Simulation summary

CuHg2InS4 in I-42m; r²SCAN; shear modulus G: 20 GPa; Young's modulus: 53 GPa
CaPd2Cu in I4/mmm, No. 139; r²SCAN; shear modulus G: 31 GPa; Young's modulus: 85 GPa
Ca3Ga2P4 in C2/c, No. 15; r²SCAN; shear modulus G: 37 GPa; Young's modulus: 92 GPa
Cs2SnGe3O9 in P63/m, No. 176; HSE06; volume: 16.4 A^3/atom [measured: volume 16.06 Å³/atom (diffraction)]
Be2SnGeP4 in I-4; the study of doping limits (r²SCAN, against HSE06's band edges); n-type doping limit below the conduction band minimum: 0.09 eV; p-type pinning energy relative to the VBM: -0.11 eV
γ-Ca2SiO4 in Pnma; DD-RSH-CAM; computed E_g^dir − E_g (DD-RSH-CAM): 0.13 eV
CdCr2SeS3 in Imm2, No. 44; r²SCAN+rVV10; net magnetization: 0.86 μ_B/atom
Cd2ZnTe2Se in Imm2, No. 44, elements: metals; r²SCAN; minimum anti-site pair energy: -0.07 eV
Ti2Sn3O10 in Cmm2, No. 35; G₀W₀@r²SCAN (with r²SCAN's spin-orbit coupling added); computed energy of the minimum direct gap above E_g in G₀W₀ with SO coupling: 0.00 eV
Ag5Se3 in P-1, No. 2; HSE06; computed electronic band gap: 0.00 eV
Tb2Ir2Cu in Immm, (001) surface; r²SCAN; work function: 2.38 eV
Cu2GaAlTe4 in I-42m; r²SCAN+rVV10; heat of formation: -0.35 eV/atom
Ga2Te3 in Imm2, No. 44; r²SCAN+rVV10; net magnetization: 0.00 μ_B/atom
Ta6Ga5 in P63/mmc, No. 194; r²SCAN; shear modulus G: 93 GPa; Young's modulus: 237 GPa
Cu2GeTeS2 in Imm2, No. 44; HSE06; computed minimum direct band gap: 1.27 eV; density: 5.10 g/cm3; decomposition energy (negative if stable): 7 meV atom⁻¹
Ni2Ge in Pnma, No. 62; r²SCAN; volume: 11.6 A^3/atom